Formula  Symmetry  System  Functional  Remark  Calculated energy band gap [eV]  experimental value
Ti2Sn3S4Se6  Cm  sheet, 2 layers  HISS  -  1.2  -
ScAl4N5  Immm  -  HSE06  -  3.1  Al0.8Sc0.2N (alloy, P63mc): band gap = 5.0 eV (film, absorption edge from spectroscopic ellipsometry)
rhombohedral KLaS2  R-3m, no. 166  (11-20) face, slab thickness = 4.2 Å  GW (G0W0@r2SCAN)  doubtful  5.7  KLaS2 (R-3m): optical gap = 3.82 eV (at room temperature, from the photoluminescence excitation spectrum, on a lightly Eu-doped single crystal)
orthorhombic Ga  Cmcm, no. 63  (010) face, slab thickness = 16.0 Å  LDA+SOC  -  0.0  bulk Ga (Cmce): band gap = 0 eV (a metal, no gap)
AuZn2Ga  -  thin film exposing the (110) face, ~7 Å thick, outermost Au replaced by Hf  LDA  -  0.0  -
trigonal HgGeS  P3m1, no. 156  -  MS1  -  1.2  -
Mg3Y3Zn2Al  -  thin film exposing the (10-10) face, ca. 13 Å thick, in the ordered crystal's own setting, outermost Y sites occupied by Gd  HSE06  -  0.0  -
pyrite-type GeN2  -  -  HSE06  -  4.0  -